Calculated properties

According to r2SCAN+D4, GeAs$_{4}$Se$_{4}$ (space group P-3m1, no. 164) has a visible light transmittance of a film 10 nm thick of 9 %, a hyperbolic bandwidth of 0.00 eV, a chroma √(a*² + b*²) of 2, a L* of 83, a color coordinate a* of -1 and a b* of -2. According to r2SCAN, Pd3Zn4 (space group R-3) has a volume per atom of 14 Å^3/atom. According to r2SCAN+D4, GeTe (space group Pnma, no. 62) has a maximum directional lattice thermal conductivity at room temperature from the Boltzmann transport equation with r2SCAN of 5.97 W m-1 K-1. According to HSE06, RbAlP (space group C2/m) has a calculated energy band gap of 1.2 eV. At the strained cells' stresses (r2SCAN) level, Ba$_{3}$In$_{2}$Te$_{2}$S$_{4}$ (space group Imm2, no. 44) (temperature: 900, bands: hse06, carriers: holes, doping: 19) shows a longitudinal modulus C$_{L}$ as entered in AMSET of 51 GPa. At the r2SCAN level, Nb2CAs MAX phase (space group P63/mmc) shows a r2SCAN electron-phonon resistivity at room temperature in the lowest-resistivity direction, including any SOC correction of 14.88 uOhm cm. At the r2SCAN level, Cu4(SO4)Te (space group P213) shows an ion-clamped dielectric constant (r²SCAN) of 7.83. According to r2SCAN+U, tetragonal CuCr$_{2}$O$_{4}$ (space group I4$_{1}$/amd, no. 141) has a lowest zone-centre optical mode frequency of 50 cm-1. At the r2SCAN+rVV10 level, Sc$_{4}$Bi$_{3}$Te (space group Cmmm, no. 65) shows a density ρ of 7.35 g cm⁻³, an E$_{compound}$ − E$_{competing}$ phases of 9 meV atom⁻¹, a cohesive energy of the solid of 4.34 eV per atom and a density of states at the Fermi level of 0.33 per eV per atom. According to evGW0 from r2SCAN, chalcopyrite CdSnP$_{2}$ has a lowest direct quasiparticle bandgap at the evGW₀ level of 1.22 eV. Measurements on CdSnP2 (I-42d) find a band gap of 1.17 eV. According to r2SCAN, Zr$_{2}$CO (space group C2/c, no. 15) has a superconducting gap variation over the Fermi surface (r2SCAN) of 63 %, a clean-limit coherence length (r2SCAN) of 224 nm, a λ$_{L}$ (clean limit) of 49 nm, an electron–phonon coupling constant times mean square phonon energy in r2SCAN of 782 meV² and an ω$_{log}$ (r2SCAN) of 30.6 meV. According to r2SCAN, a (0001) slab of Ni$_{3}$In (space group P6$_{3}$/mmc, no. 194) has a WF of 4.7 eV. According to r2SCAN, a (010) slab of MgCd$_{2}$O$_{3}$ (space group Cmc2$_{1}$, no. 36) has a surface energy per unit area of 1.1 J m-2. At the r2SCAN+rVV10 level, RaCaF$_{4}$ (space group Cmc2$_{1}$, no. 36) shows a volume per atom of 18 Å^3/atom. At the r2SCAN level, pyrite-type PdN$_{2}$ shows a rigidity modulus of 41 GPa and a Young's modulus (Y) of 103 GPa. According to r2SCAN, a (211) slab of MnP-type ZrTe (space group Pnma, no. 62) has a WF of 3.6 eV.